Task: estimate the DFT-r2SCAN result for a film, in (0001) orientation, of Ca₂Mg₄Zn (about 15 Å thick (on the ordered crystal's own axes)).
Answer: electronic DOS in a window of about ±0.2 eV centered on the Fermi energy 0.673 states/eV per atom

Task: estimate the HISS+SOC result for Ta₃Al(010) surface [Cmcm, #63] (9.5 Å film).
Answer: electronic DOS in a window of about ±0.2 eV centered on the Fermi energy 0.534 states/eV per atom

Q: What does DFT-HSE06 give for La₃Zn₂(110) surface [I4/mmm, #139] (7.9 Å film) (remark: doubtful)?
A: The electronic DOS in a window of about ±0.2 eV centered on the Fermi energy is 0.670 states/eV per atom.

Q: What does DFT-HSE06 give for Nb₂PdSi₂(100) surface [P4/mbm, #127] (9.6 Å film)?
A: The electronic DOS in a window of about ±0.2 eV centered on the Fermi energy is 0.550 states/eV per atom.

Task: estimate the DFT-PBEsol result for MgLa₂(110) surface [P4/mmm, #123] (10.6 Å film).
Answer: electronic DOS in a window of about ±0.2 eV centered on the Fermi energy 1.397 states/eV per atom

Q: What does vdW-DF-C09 give for a film, in (001) orientation, of RhPtPd₄ (about 13 Å thick (on the ordered crystal's own axes), with Ag for the outermost Pd)?
A: The electronic DOS in a window of about ±0.2 eV centered on the Fermi energy is 1.862 states/eV per atom, the electron spin polarization in an energy window around EF is -3.50 % and the largest atomic spin magnetic moment is 0.718 Bohr magnetons.

Q: What does optPBE-vdW give for RuZnO₄(001) surface [P2/c, #13] (5.0 Å film)?
A: The electronic DOS in a window of about ±0.2 eV centered on the Fermi energy is 0.688 states/eV per atom.

Q: What does optB88-vdW give for a film, in (110) orientation, of YScAgCu (about 10 Å thick, with La for the outermost Y)?
A: The electronic DOS in a window of about ±0.2 eV centered on the Fermi energy is 0.967 states/eV per atom.

Task: estimate the BEEF-vdW result for the (110) surface of YZr4Ru5 [P4/mmm] (4.6 Å film).
Answer: electronic DOS in a window of about ±0.2 eV centered on the Fermi energy 0.820 states/eV per atom

Q: What does DFT-r2SCAN give for MgRh₄Se₈(001) surface [F4̄3m, #216] (5.2 Å film)?
A: The electronic DOS in a window of about ±0.2 eV centered on the Fermi energy is 0.741 states/eV per atom.

Q: What does HSEsol give for the (110) surface of MgSc4Ag5 [P4/mmm] (9.4 Å film)?
A: The electronic DOS in a window of about ±0.2 eV centered on the Fermi energy is 0.665 states/eV per atom.

Task: estimate the DFT-PBEsol result for the (10-11) surface of Nb3N2 [R-3c] (4.3 Å film).
Answer: electronic DOS in a window of about ±0.2 eV centered on the Fermi energy 0.423 states/eV per atom

Q: What does DFT-r2SCAN give for IrAgGe₂(100) surface [Pmn2₁, #31] (7.4 Å film)?
A: The electronic DOS in a window of about ±0.2 eV centered on the Fermi energy is 0.355 states/eV per atom.

Q: What does mBEEF give for Cr₃Rh₄ [I4/mmm, #139]?
A: The electronic DOS in a window of about ±0.2 eV centered on the Fermi energy is 0.907 states/eV per atom.

Task: estimate the DFT-PBEsol result for Co₂PtTe₆(112̄0) surface [P3̄1m, #162] (10.0 Å film).
Answer: electronic DOS in a window of about ±0.2 eV centered on the Fermi energy 0.664 states/eV per atom

Task: estimate the rMS-RPBEl result for rock-salt CrN (remark: not the ground state).
Answer: electronic DOS in a window of about ±0.2 eV centered on the Fermi energy 0.538 states/eV per atom, Fermi-surface average of vF 2.312 10⁵ m/s, electron spin polarization in an energy window around EF 81.51 % and largest atomic spin magnetic moment 2.821 Bohr magnetons
Experimentally, it has an ordered moment of 2.4 μB (for Cr, in the orthorhombic phase below the Néel point, by neutron diffraction).

Task: estimate the vdW-DF3-opt2 result for Sc₄PtCu₂Ga(101̄0) surface [R3̄m, #166] (6.6 Å film).
Answer: electronic DOS in a window of about ±0.2 eV centered on the Fermi energy 0.768 states/eV per atom

Q: What does DFT-HSE06 give for Ni₃Al(100) surface [Pmmn, #59] (4.0 Å film)?
A: The electronic DOS in a window of about ±0.2 eV centered on the Fermi energy is 0.543 states/eV per atom.

Q: What does MS-PBEl give for the (100) surface of VMo4 [C2/m] (12.6 Å film)?
A: The electronic DOS in a window of about ±0.2 eV centered on the Fermi energy is 0.685 states/eV per atom.

Q: What does HSE12s give for the (11-20) surface of ScZrN2 [R-3m] (8.0 Å film) (remark: doubtful)?
A: The electronic DOS in a window of about ±0.2 eV centered on the Fermi energy is 0.365 states/eV per atom.

Q: What does DFT-r2SCAN give for a film, in (010) orientation, of TiMo₃ (about 9 Å thick ({110} on the underlying cubic axes), with Nb for the outermost Ti)?
A: The electronic DOS in a window of about ±0.2 eV centered on the Fermi energy is 0.760 states/eV per atom.

Task: estimate the DFT-PBEsol result for Co₄ZnGa₃ [R3̄m, #166].
Answer: electronic DOS in a window of about ±0.2 eV centered on the Fermi energy 0.339 states/eV per atom, Voigt–Reuss–Hill shear modulus 98.35 GPa, polycrystalline Young's modulus (Hill) 253.3 GPa, elastic stiffness constant C11 352.0 GPa, elastic stiffness constant C12 134.8 GPa and elastic stiffness constant C13 110.7 GPa

Task: estimate the DFT (LDA) result for MgLaCu(101̄0) surface [P6̄2m, #189] (13.2 Å film).
Answer: electronic DOS in a window of about ±0.2 eV centered on the Fermi energy 1.087 states/eV per atom

Q: What does DFT (LDA) give for TaNiGa [I4mm]?
A: The electronic DOS in a window of about ±0.2 eV centered on the Fermi energy is 0.528 states/eV per atom and the Fermi-surface average of vF is 4.659 10⁵ m/s.

Task: estimate the DFT-HSE06 result for the (100) surface of TbNiSb2 [P4/nmm] (8.6 Å film).
Answer: electronic DOS in a window of about ±0.2 eV centered on the Fermi energy 0.346 states/eV per atom, electron spin polarization in an energy window around EF 27.55 % and largest atomic spin magnetic moment 6.056 Bohr magnetons

Task: estimate the DFT-r2SCAN result for the (10-10) surface of Nb [P63/mmc] (14.1 Å film).
Answer: electronic DOS in a window of about ±0.2 eV centered on the Fermi energy 0.990 states/eV per atom

Task: estimate the DFT-PBEsol result for the (110) surface of ErPd2Sn [Fm-3m] (7.1 Å film).
Answer: electronic DOS in a window of about ±0.2 eV centered on the Fermi energy 2.047 states/eV per atom, electron spin polarization in an energy window around EF -76.54 % and largest atomic spin magnetic moment 2.634 Bohr magnetons

Task: estimate the DFT-r2SCAN result for YbPt₂B(112̄0) surface [P6₂22, #180] (8.9 Å film) (remark: doubtful).
Answer: electronic DOS in a window of about ±0.2 eV centered on the Fermi energy 3.884 states/eV per atom

Task: estimate the DFT-r2SCAN result for La6Co2Pd [P-31m].
Answer: electronic DOS in a window of about ±0.2 eV centered on the Fermi energy 0.947 states/eV per atom

Q: What does DFT (LDA) give for WCuAl [P3₁12, #151]?
A: The electronic DOS in a window of about ±0.2 eV centered on the Fermi energy is 0.629 states/eV per atom.

Task: estimate the DFT-r2SCAN result for AuAg₂S₂(101) surface [I4/mmm, #139] (3.6 Å film).
Answer: electronic DOS in a window of about ±0.2 eV centered on the Fermi energy 0.284 states/eV per atom

Task: estimate the DFT-r2SCAN result for YCuPb(101̄0) surface [P6₃mc, #186] (11.8 Å film).
Answer: electronic DOS in a window of about ±0.2 eV centered on the Fermi energy 0.446 states/eV per atom